Computed values

With DD-r²SCANH, we obtain for a neutral vacant silicon site in scandium oxyorthosilicate (Sc2SiO5) (I41/amd, #141) (cell size N_atoms = 32) (remark: doubtful) a theoretical widest band gap in the vicinity of the Fermi level of 4.441 eV. Calculations on a nitrogen-for-oxygen substitution (site 1 of 3) in zinc metasilicate (ZnSiO3) (R3m, #160) (4.76% N doping) with r2SCAN yield a theoretical widest band gap in the vicinity of the Fermi level of 1.538 eV and a theoretical energy of the lowest unoccupied state relative to the highest occupied state of 1.538 eV. With PBE0, we obtain for SbVO4 (I41md) (remark: doubtful) a theoretical widest band gap in the vicinity of the Fermi level of 2.461 eV. Calculations on InGa4AlSb6 (Cm, #8) with MS-PBEl yield a theoretical widest band gap in the vicinity of the Fermi level of 0.300 eV and a theoretical energy of the lowest unoccupied state relative to the highest occupied state of 0.300 eV. With MS0, we obtain for a lead-for-copper substitution in Cu2CdGeS2Se2 (C2, #5) (1 out of 8) a theoretical widest band gap in the vicinity of the Fermi level of 0.358 eV and a theoretical energy of the lowest unoccupied state relative to the highest occupied state of 0.000 eV. Calculations on a nickel-for-ruthenium substitution (site 1 of 3) in Ta2Ru3Si2 (R3m, #160) (1 out of 12) with PBEsol (remark: doubtful: the moment doesn't fit the electron count, so bands are partly filled on this k-mesh) yield a theoretical widest band gap in the vicinity of the Fermi level of 0.261 eV and a theoretical energy of the lowest unoccupied state relative to the highest occupied state of 0.000 eV. With HSE06+D3(BJ), we obtain for a chlorine-for-sulfur substitution (site 3 of 4) in ordered SnS1.6Se0.4 (P-3m1, #164) (1 out of 24) (remark: doubtful) a theoretical widest band gap in the vicinity of the Fermi level of 1.268 eV, a net spin magnetisation per cell of 0.500 μB and a largest single-site spin moment (m_max) of 0.056 μB. When undoped SnS1.6Se0.4 (alloy, P-3m1) is measured, the band gap is 1.9 eV (300 K, piezoreflectance). Calculations on a silicon-for-gallium substitution in ordered Sc0.25In0.25Ga0.5N (C2/m, #12) (1 out of 8) with r²SCAN+rVV10 yield a theoretical widest band gap in the vicinity of the Fermi level of 1.970 eV and a theoretical energy of the lowest unoccupied state relative to the highest occupied state of 0.000 eV. With rSCAN, we obtain for PbB2O3F2 (P31m, #157) a theoretical widest band gap in the vicinity of the Fermi level of 5.947 eV and a theoretical energy of the lowest unoccupied state relative to the highest occupied state of 5.947 eV. With PBEsol, we obtain for a palladium-for-silicon substitution in β-strontium orthosilicate (1 out of 4) (remark: doubtful) a theoretical widest band gap in the vicinity of the Fermi level of 1.307 eV. With HSE06, we obtain for F substituting for O (next to 2 Al, 1 Mg and 1 Zn) in MgZnAl4O8 (R3m) (1 in 16) a theoretical widest band gap in the vicinity of the Fermi level of 4.509 eV and a theoretical energy of the lowest unoccupied state relative to the highest occupied state of 0.000 eV. Calculations on neutral interstitial niobium in yttrium niobate (YNbO4) (P2/c, #13) (cell size N_atoms = 24) with HSEsol yield a theoretical widest band gap in the vicinity of the Fermi level of 2.665 eV, a theoretical energy of the lowest unoccupied state relative to the highest occupied state of 1.002 eV, a net spin magnetisation per cell of 1 μB and a largest single-site spin moment (m_max) of 0.221 μB. In the lab, YNbO4 (C2/c) shows an optical gap of 4.4 eV (at an unstated temperature, from Tauc plots of transmittance, on a single crystal).